DFT results

Calculations on Ga$_3$AsSb$_2$ in P3m1 (at a pressure of 8 GPa) with optB86b-vdW yield a density of states within about 0.2 eV of the Fermi level of 0.026 states/eV per atom.
Calculations on ZnNa$_4$As$_2$ in R$\bar{3}$m with DFT-PBEsol yield a volume of 26.5 Å³/atom.
With SOGGA, we obtain for Cs2K2ZnSb2 in R-3m a hole mass (harmonic mean over directions) of 1.347 m_e, a shear modulus (Hill average) of 6.35 GPa, a Young's modulus (Hill average) of 16.20 GPa, an elastic constant C11 of 21.67 GPa and an elastic constant C12 of 8.10 GPa.
Experiment gives Rb2O (Fm-3m) a volume of 25.52 Å³/atom (diffraction). With DFT-PBEsol, we obtain for Rb$_2$O (rubidium(I) oxide) in P6$_3$/mmc a volume of 36.0 Å³/atom.